Simulation summary

We ran r2SCAN meta-GGA on Zr4AgAuN2 (space group Amm2) and found that its average Bader charge of Zr is 1.59 e, its average Bader charge of Ag is -0.93 e, its average Bader charge of Au is -1.44 e and its average Bader charge of N is -1.99 e.
We ran r2SCAN+rVV10 on NbTeSe4 (space group C2/c) and found that its lightness (L*) is 73, its CIELAB a* is 0.00, its b* (CIELAB color) is 4 and its C* is 4.
We ran r2SCAN meta-GGA on Zr3CSb (space group Cmcm) and found that its elastic stiffness C11 is 245 GPa, its elastic stiffness C12 is 96.3 GPa, its elastic stiffness C13 is 92.9 GPa, its elastic stiffness C22 is 176 GPa, its elastic stiffness C23 is 108 GPa and its elastic stiffness C33 is 284 GPa.
We ran r2SCAN+U shifted to the HSE06 gap on HgCoPuO6 (space group P-31c) and found that its calculated offset of the absorption onset above the band gap is 0.21 eV, its E_onset (direct absorption, α = 10/μm) is 2.59 eV, its direct-transition absorption coefficient α(589 nm) is 0.28 per μm and its ideal solar cell efficiency for a 0.5 μm thick absorber with direct absorption only is 17.2 %.
We ran r2SCAN meta-GGA on Y4Fe7Ge6 (space group Im-3m) and found that its relative change in magnetic moment per unit volumetric strain, (dM/M)/(dV/V) is 0.87 and its bulk modulus −V(∂P/∂V) is 93.6 GPa.
We ran r2SCAN meta-GGA on Hf2MnRu (space group P4/mmm) and found that its hyperbolic window width is 0.00 eV and its average interband ε₂ between 800 and 2500 nm is 45.
We ran HSE06 hybrid DFT on EuCd2P2 (space group P-3m1) and found that its calculated VBM–CBM gap is 0.93 eV. In experiments on it, the band gap is 1.23 eV (4 K, infrared transmission edge).
When Sr3P2 (space group I-42d) is calculated with r2SCAN+rVV10, the bulk/shear modulus ratio is 1.55, the speed of longitudinal sound waves is 4.41 km s⁻¹, the speed of sound (transverse waves) is 2.60 km s⁻¹, the average acoustic velocity is 2.88 km s⁻¹, the Debye characteristic temperature is 276 K and the κL,min is 0.55 W/(m K).